At the PET-OMAD-S (machine-learned potential) level, Hf2Ti3VN6 (Cm) (+1.5% uniaxial deformation along [001]) shows a volume per atom of 10.0 Å3/atom.
According to PBE, WO3 (Pm-3m) has a D_calc of 6.892 g/cm^3, a mean nearest-neighbour distance of 1.911 angstrom, a length of lattice vector a of 3.823 angstrom and a shortest interatomic distance involving W of 1.911 angstrom. Measurements on it find a = 3.772 Å (powder). Measurements on WO3 (monoclinic, P21/c) find a density of 7.2 g/cm³.
According to PBE, hawleyite (CdS) (at 8 GPa) has a volume per atom of 23.6 Å3/atom. When CdS (F-43m) at ambient pressure is measured, the volume is 24.81 Å³/atom (diffraction).
According to rVV10, Sr2PdZnSi6 (Cm) (at 20 GPa) has a calculated band-gap energy of 0.00 eV.
According to r²SCAN, HfGe (F-43m) has a volume per atom of 27.8 Å3/atom.
According to HSE06@PBE, NaLaHf2O6 (I-42m) has a calculated band-gap energy of 6.12 eV.
At the PBEsol level, TiWN (P3m1) shows a direction-averaged resistivity scaling figure of merit (ρ0λ) of 10.03 10⁻¹⁶ Ω m², a basal-plane ρλ of 10.36 10⁻¹⁶ Ω m², a ρ × λ parallel to the c axis of 9.445 10⁻¹⁶ Ω m², a Poisson's ratio (Hill) of 0.277, an aggregate compressional wave velocity VP of 6.394 km/s and a polycrystalline transverse sound velocity of 3.552 km/s.
According to r²SCAN, WMoN2 (Imm2) (+0.8% biaxial strain in the (010) plane) has a DOS within ~0.2 eV of EF of 0.406 states/eV per atom, an energy difference ΔE with respect to the unstrained lattice of 2.158 meV atom⁻¹ and an avg. in-plane stress (+ = tension) of 4.471 GPa.
According to PBE, W5Ge3Si7 (Fmm2) (+2% uniaxial strain along [100], other dimensions held) has a DOS within ~0.4 eV of EF of 0.179 states/eV per atom, an energy difference ΔE with respect to the unstrained lattice of 7.228 meV atom⁻¹ and a uniaxial stress (tension positive) of 8.086 GPa.
According to PET-OMat-S (machine-learned potential), Ta3Nb2C5 (C2/m) has a lowest zone-centre optic mode frequency (negative when imaginary) of 101.4 cm⁻¹.
At the vdW-DF-C09 level, Mg6CdZnO8 (P2/m) ((010) plane strained biaxially by +1.5%, remaining dimensions unchanged) shows a calculated minimum direct band gap of 2.525 eV.
At the WC level, Ca2ZrTiO6 (Fm-3m) shows a calculated minimum direct band gap of 2.403 eV.
At the PBE+D3(BJ) level, GaAlB2N4 (P3m1) shows a DOS within ~0.2 eV of EF of 0.336 states/eV per atom.
According to PBE, Cr3FeSi4 (R3) (+1.2% biaxial strain parallel to (0001)) has a strain along the (0001) plane normal of -0.795 %.
At the PBE level, SnWO5 (I4mm) (with the lattice vectors of TiWO5) (remark: doubtful) shows a me* of 1.10 m₀.
According to PBEsol, Bi (Im-3m) (remark: doubtful: it includes the strain energy of another functional's geometry) has an energy relative to the R-3m phase of 76.69 meV atom⁻¹.